Calculated properties

With PBE, we obtain for Mg<sub>2</sub>O<sub>4</sub>Zr (space group Fd-3m) a V/N of 11.8 Å3/atom.
Calculations on PtSn<sub>4</sub> (space group Ccce) with LDA yield a V/N of 22.9 Å3/atom. When PtSn4 (Ccce) is measured, the volume is 23.39 Å³/atom (diffraction).
With MACE-MPA-0 (machine-learned potential), we obtain for Sn3Zn2O5 (space group I4/mmm) a V/N of 16.4 Å3/atom.
Calculations on RhAgCd4 (space group I4/mmm) with PBE (remark: without LO-TO splitting) yield a highest optical phonon frequency at Γ of 193 cm⁻¹.
With PBE, we obtain for ordered GeS<sub>0.5</sub>Se<sub>0.5</sub> (space group R-3m) an elastic constant C<sub>44</sub> of 61.94 GPa, a ν<sub>H</sub> of 0.197, a longitudinal wave velocity of the polycrystalline aggregate of 4.948 km/s, a shear sound speed (polycrystalline) of 3.039 km/s and a Debye characteristic temperature from elastic data of 360.0 K.
With r2SCAN, we obtain for Sr2Pt2Cd (space group Immm) an average DOS within approximately ±0.2 eV of the Fermi level of 0.420 states/eV per atom.
With PET-OMat-S (machine-learned potential), we obtain for ordered GaP<sub>0.875</sub>Sb<sub>0.125</sub> (space group Cm) a shear modulus (VRH average) of 43.10 GPa, a Hill-averaged Young's modulus of 106.8 GPa, a ν<sub>H</sub> of 0.239, an estimated Vickers hardness (empirical correlation) of 6.508 GPa, a longitudinal wave velocity of the polycrystalline aggregate of 5.441 km/s and a shear sound speed (polycrystalline) of 3.186 km/s.
With LDA, we obtain for ordered LaGa<sub>0.5</sub>Al<sub>0.5</sub>O<sub>3</sub> (space group C2/m) (+0.5% biaxial strain in the (001) plane) a longest Al bond length in the first coordination shell of 1.890 angstrom and a strain component in the direction normal to (001) of -0.315 %.
Calculations on ordered Ta<sub>0.6</sub>Nb<sub>0.4</sub>N (space group Cm) with MACE-MPA-0 (machine-learned potential) yield a V/N of 10.9 Å3/atom.
With SevenNet-l3i5 (machine-learned potential), we obtain for CoLa<sub>2</sub>O<sub>4</sub> (space group I4/mmm) (+1% biaxial strain in the (001) plane) a strain energy of 1.446 meV atom⁻¹ and an average in-plane stress (tensile positive) of 1.691 GPa.
With PBEsol, we obtain for B2NAs (space group R3m) (on the lattice of B2NP) (remark: without LO-TO splitting) a highest optical phonon frequency at Γ of 1091 cm⁻¹.
Calculations on hcp Cu (+2.4% biaxial strain in the (11-20) plane) with r2SCAN (remark: doubtful) yield a strain energy of 9.852 meV atom⁻¹.
Calculations on a 2D form of ordered TiCl<sub>1.5</sub>Br<sub>1.5</sub> with HSE06 yield a net magnetization of 0.25 μ_B/atom.
Calculations on ordered HgSe<sub>0.8</sub>Te<sub>0.2</sub> (space group I-4m2) with PET-OMat-S+D3(BJ) (machine-learned potential) yield a lowest Γ-point phonon frequency excluding acoustic modes (imaginary reported as negative) of 14.58 cm⁻¹.
With PBEsol, we obtain for wurtzite MgTe a shear modulus (VRH average) of 11.13 GPa, a Hill-averaged Young's modulus of 30.31 GPa, an elastic constant C<sub>11</sub> of 52.58 GPa, an elastic constant C<sub>12</sub> of 31.04 GPa and an elastic constant C<sub>13</sub> of 26.26 GPa.
With PET-OMAD-S (machine-learned potential), we obtain for Mg<sub>4</sub>N<sub>4</sub>Sn (space group P-43m) a longitudinal wave velocity of the polycrystalline aggregate of 7.545 km/s, a shear sound speed (polycrystalline) of 4.460 km/s and a Debye characteristic temperature from elastic data of 623.7 K.
Calculations on ordered YIn<sub>0.5</sub>Ga<sub>0.5</sub>O<sub>3</sub> (space group P-6m2) with SCAN yield a calculated VBM–CBM gap of 2.80 eV.
Calculations on ordered Ga<sub>0.25</sub>Al<sub>0.75</sub>Sb (space group Cc) with PBE0@PBE yield a calculated VBM–CBM gap of 1.97 eV.
With PBEsol, we obtain for ordered In<sub>0.5</sub>Sc<sub>0.5</sub>N (space group Cm) an effective mass of electrons of 0.31 m₀.
With HSEsol, we obtain for Ti3N2O3 (space group Cm) a calculated VBM–CBM gap of 2.73 eV.
Calculations on HgLu (space group Pm-3m) (on the lattice of LuAu) with PBE yield a bulk modulus of 113 GPa.
Calculations on PbSi5 (space group P3m1) with PBE yield an average DOS within approximately ±0.2 eV of the Fermi level of 0.146 states/eV per atom.
With HSE06@PBE, we obtain for Sn6SSe3Te2 (space group Pm) (on the lattice of Pb6SSe3Te2) a calculated minimum direct band gap of 0.435 eV.
Calculations on In7P5As2 (space group C2) (C2 order with 43% unlike pairs) with SCAN yield a calculated VBM–CBM gap of 0.60 eV.
Calculations on AuSi<sub>4</sub> (space group Ccce) (at 10 GPa) with PBE yield a DOS(E<sub>F</sub>) of 0.384 states/eV per atom.
Calculations on MnZnS2 (space group Cm) (-2% biaxial strain in the (010) plane) with HSE06 yield a net magnetization of 0.00 μ_B/atom.
With PBE, we obtain for AuNiSn<sub>8</sub> (space group C222) (+3% biaxial strain in the (001) plane) a V/N of 26.2 Å3/atom.
With WC, we obtain for As<sub>2</sub>CaMg<sub>2</sub> (space group P-3m1) (+1.6% biaxial strain in the (0001) plane) a calculated VBM–CBM gap of 1.03 eV.
Calculations on ordered Hf<sub>0.5</sub>Zr<sub>0.5</sub>O<sub>2</sub> (space group P-4m2) (+0.8% uniaxial strain along [001]) with GW (G₀W₀@LDA) yield a calculated minimum direct band gap of 6.232 eV.
With PBEsol, we obtain for PdAu (space group Pm-3m) a bulk modulus of 185 GPa.
Calculations on ordered Tl<sub>3</sub>Si<sub>0.5</sub>Ge<sub>0.5</sub>F<sub>7</sub> (space group Cmmm) (-1.2% biaxial strain in the (100) plane) with r2SCAN yield a V/N of 16.5 Å3/atom.
With PET-OMat-S (machine-learned potential), we obtain for LaIn2N3 (space group P-3m1) (on the lattice of LaSc2N3) a bulk modulus of 184 GPa.